DFT results

AuIn2 (Fm-3m)
functional: BEEF-vdW
a: 6.806 Å
experiment: a = 6.52 Å (fluorite, 298 K)

BiMg2VO6 (Pnma)
functional: DFT (LDA)
a: 11.970 Å
unit-cell edge length b: 5.392 Å
cell parameter along the c axis: 7.829 Å

chalcopyrite copper gallium selenide
functional: DFT-PBE
a: 5.672 Å
cell parameter along the c axis: 11.260 Å
experiment: a = 5.618, c = 11.01 Å (chalcopyrite, 298 K)

iron(II) sulfate (FeSO4) (Pnma)
functional: optB88-vdW
a: 8.765 Å
unit-cell edge length b: 6.771 Å
cell parameter along the c axis: 4.813 Å
experiment: a = 8.704, b = 6.801, c = 4.787 Å (293 K, diffraction, on the paper's own axes)

LaTi2Al20 (Fd-3m)
functional: optB88-vdW
a: 14.775 Å
experiment: a = 14.771 Å (298 K, diffraction)

shandite-type Co3Sn2S2
functional: hybrid DFT (HSE06)
a: 5.456 Å
cell parameter along the c axis: 13.325 Å
experiment: a = 5.376, c = 13.155 Å (rhombohedral shandite, hexagonal setting, powder XRD)

rutile-type manganese difluoride
functional: DFT (r2SCAN)
a: 4.874 Å
cell parameter along the c axis: 3.298 Å
experiment: a = 4.87, c = 3.31 Å (tetragonal)

lanthanum tetraboride (LaB4) (P4/mbm)
functional: optB86b-vdW
a: 7.302 Å
cell parameter along the c axis: 4.175 Å
experiment: a = 7.325, c = 4.181 Å (UB4 type, single crystal, 293 K, X-ray diffraction)

KBaB5O9 (P21/c)
functional: DFT-PBE
a: 6.746 Å
unit-cell edge length b: 14.705 Å
cell parameter along the c axis: 8.652 Å
beta: 104.51 degrees

Na2ZnGe2Se6 (I4/mcm)
functional: r2SCAN-L
a: 7.836 Å
cell parameter along the c axis: 18.919 Å
experiment: a = 7.757, c = 18.734 Å (293 K, diffraction)

PbO-type iron(II) telluride
functional: PBE+U
a: 4.423 Å
cell parameter along the c axis: 6.718 Å
experiment: a = 3.827, c = 6.293 Å (295 K, powder X-ray diffraction)

YVO4 (I41/amd)
functional: B3LYP
a: 7.176 Å
cell parameter along the c axis: 6.322 Å
experiment: a = 7.1, c = 6.28 Å (powder XRD)